Within rigid-ion Morse (force field), ordered Sn0.5Si0.5O2 (No. 150) (remark: without LO-TO splitting) is found to have a top zone-centre optical mode of 1046 cm-1. Within DFT-PBEsol, Al3PAs2 (P3m1) (at 4 GPa) (remark: without LO-TO splitting) is found to have a top zone-centre optical mode of 450 cm-1. Within DFT-PBE, half-Heusler NiHfSi (-2.25% biaxial (001) strain at constant perpendicular cell length) (remark: without LO-TO splitting) is found to have a top zone-centre optical mode of 329 cm-1. V2MnCuS7 (No. 5) was studied in PET-OMat-S (machine-learned potential) (remark: without LO-TO splitting), where its top zone-centre optical mode equals 416 cm-1. titanium monosilicide (No. 65) was studied in DFT-PBE (remark: without LO-TO splitting), where its top zone-centre optical mode equals 354 cm-1. ThOSe (P4/nmm) (on the lattice of ThOTe) was studied in DFT-PBEsol (remark: without LO-TO splitting), where its top zone-centre optical mode equals 414 cm-1. As measured, unstrained GaN (F-43m) has a highest zone-centre phonon of 552 cm⁻¹. zinc-blende GaN (F-43m) (+2.4% uniaxial strain along [001], other dimensions held) was studied in revPBE+D3 (remark: without LO-TO splitting), where its top zone-centre optical mode equals 558 cm-1. hexagonal cadmium selenide (uniaxial strain ∥ [0001]: +1.5%) was studied in optB88-vdW (remark: without LO-TO splitting), where its top zone-centre optical mode equals 179 cm-1. HfTiB4 (P6/mmm) (+3.6% uniaxial strain along [0001], other dimensions held) was studied in DFT-PBEsol (remark: without LO-TO splitting), where its top zone-centre optical mode equals 865 cm-1. Within PET-OMat-S (machine-learned potential), an atomically thin sheet of molybdenum diselenide (remark: without LO-TO splitting) is found to have a top zone-centre optical mode of 346 cm-1. Within DFT (LDA), ordered AlP0.5Sb0.5 (No. 156) (remark: without LO-TO splitting) is found to have a top zone-centre optical mode of 417 cm-1. Within PET-OMAD-S (machine-learned potential), BiInPd4Y4 (No. 83) (remark: without LO-TO splitting) is found to have a top zone-centre optical mode of 177 cm-1. NiPd (No. 221) was studied in PET-OMat-S (machine-learned potential) (remark: without LO-TO splitting), where its top zone-centre optical mode equals 209 cm-1. Within DFT-PBEsol, ZrAl2PbO6 (No. 123) (remark: without LO-TO splitting) is found to have a top zone-centre optical mode of 836 cm-1. Within DFT-PBEsol, ordered Hf0.25Ti0.75O2 (No. 71) ((001)-plane biaxial strain: +0.75%) (remark: without LO-TO splitting) is found to have a top zone-centre optical mode of 791 cm-1. Within MACE-MPA-0 (machine-learned potential), YAlO3 (No. 156) (remark: doubtful: it relaxed to a cell whose proportions differ from the given one's by over 8%; without LO-TO splitting) is found to have a top zone-centre optical mode of 747 cm-1. Within MACE-MPA-0 (machine-learned potential), TlYSSe (No. 160) (remark: without LO-TO splitting) is found to have a top zone-centre optical mode of 220 cm-1. Within DFT (LDA), TaSi (Cmmm) (remark: without LO-TO splitting) is found to have a top zone-centre optical mode of 400 cm-1. Within DFT (LDA), ordered AlTe0.5Se0.5 (No. 187) (remark: without LO-TO splitting) is found to have a top zone-centre optical mode of 458 cm-1. Within PET-MAD-S 1.6 (machine-learned potential), ordered Cd0.5Hg0.5S (No. 156) (remark: without LO-TO splitting) is found to have a top zone-centre optical mode of 289 cm-1. As measured, CaF2 (Fm-3m) has a highest zone-centre phonon of 320 cm⁻¹ (fluorite, Raman spectroscopy). Within r²SCAN+rVV10, fluorite calcium fluoride (remark: without LO-TO splitting) is found to have a top zone-centre optical mode of 337 cm-1. PbSi2N4 (No. 122) was studied in DFT-PBE (remark: without LO-TO splitting), where its top zone-centre optical mode equals 889 cm-1. PtCo3Si4 (Amm2) was studied in MACE-MPA-0 (machine-learned potential) (remark: without LO-TO splitting), where its top zone-centre optical mode equals 368 cm-1. Within optB88-vdW, ScInN2 (P3m1) (remark: without LO-TO splitting) is found to have a top zone-centre optical mode of 556 cm-1.